Comparing methods with experiment: Debye temperature

Mn3Al2Si3O12 (Ia-3d)
- calculated, r2SCAN+U: 737 K
- experiment: 730.7 K (garnet, single crystal, 298 K, from elastic constants, resonance)

MgO (Fm-3m)
- calculated, HSE: 947 K
- calculated, CHGNet 0.3.0 (machine-learned potential): 736.9 K
- calculated, optB88-vdW: 923 K
- calculated, SevenNet-0 (machine-learned potential): 778.9 K
- calculated, GGA-PBEsol: 927.6 K
- calculated, LDA: 956.6 K
- calculated, r2SCAN+rVV10: 962 K
- calculated, PBE0: 947 K
- experiment: 936 K (298 K, from elastic constants)

AlB2-type MnB2
- calculated, LDA: 950 K
- calculated, PBE0: 912 K
- calculated, GGA-PBEsol: 942 K
- calculated, r²SCAN: 901 K
- calculated, PBE+D3: 943 K
- calculated, GGA-PBE: 908 K
- calculated, HSE: 901 K
- calculated, B3LYP: 855 K
- experiment: 630 K (calorimetric, low-temperature heat capacity)

YbFe4Sb12 (Im-3)
- calculated, r²SCAN: 304 K
- experiment: 190 K (filled skutterudite, polycrystal, calorimetric, fit between 5 and 15 K)

Ba4Ru3O10 (Cmce)
- calculated, r²SCAN: 365 K
- experiment: 317 K (polycrystal, calorimetric, heat capacity)

BaCo2Al9 (P6/mmm)
- calculated, r²SCAN: 535 K
- experiment: 474 K (calorimetric, relaxation calorimetry)

PdSn4 (Ccce)
- calculated, r²SCAN: 209 K
- experiment: 206 K (orthorhombic Ccca, single crystal, calorimetric, low-temperature specific heat)

AuIn2 (Fm-3m)
- calculated, LDA: 174 K
- calculated, r2SCAN+D3(BJ): 178.3 K
- calculated, HSE: 175 K
- calculated, revPBE+D3: 166 K
- calculated, PBE0: 172 K
- calculated, GGA-PBEsol: 173.1 K
- calculated, GGA-PBE: 157.6 K
- calculated, r²SCAN: 173 K
- experiment: 187 K (CaF2 type, calorimetric, from 1.4-4.2 K heat capacity, low-temperature calorimetry)

chalcopyrite CdGeAs2 (I-42d)
- calculated, r²SCAN: 267.9 K
- calculated, HSE: 274 K
- calculated, LDA: 265 K
- calculated, SCAN: 267 K
- calculated, r2SCANh: 276 K
- calculated, GGA-PBEsol: 258.4 K
- calculated, PBE0: 277 K
- calculated, revPBE: 247 K
- experiment: 241 K (calorimetric, specific heat)
- experiment: 257 K (chalcopyrite, 4.2 K, from elastic constants)
- experiment: 253 K (single crystal)

RbC8 (Fddd)
- calculated, LDA: 384 K
- calculated, vdW-DF-cx: 356 K
- calculated, PBE0: 763 K
- calculated, HSEsol: 770 K
- calculated, r2SCAN+D3: 364 K
- calculated, r²SCAN: 354 K
- calculated, AM05: 349 K
- calculated, GGA-PBEsol: 354 K
- experiment: 361.9 K (calorimetric, low-temperature calorimetry)

hexagonal Mg2Ni
- calculated, r²SCAN: 387 K
- experiment: 420 K (Ni-site Debye temperature only, from gamma-ray scattering, nuclear resonant photon scattering)

chalcopyrite CuGaTe2 (I-42d)
- calculated, WC: 230.4 K
- calculated, r²SCAN: 239.9 K
- calculated, PET-MAD-S 1.6 (machine-learned potential): 223.6 K
- calculated, r2SCAN+rVV10, from the elastic constants: 238 K
- calculated, GGA-PBEsol: 233.4 K
- calculated, r2SCAN, from the elastic constants: 238 K
- calculated, r2SCAN+rVV10: 241 K
- calculated, PET-OMAD-S (machine-learned potential): 215.1 K
- experiment: 183 K (chalcopyrite)
- experiment: 229 K (from elastic constants, from speeds of sound)
- experiment: 226.2 K (extrapolated to 0 K)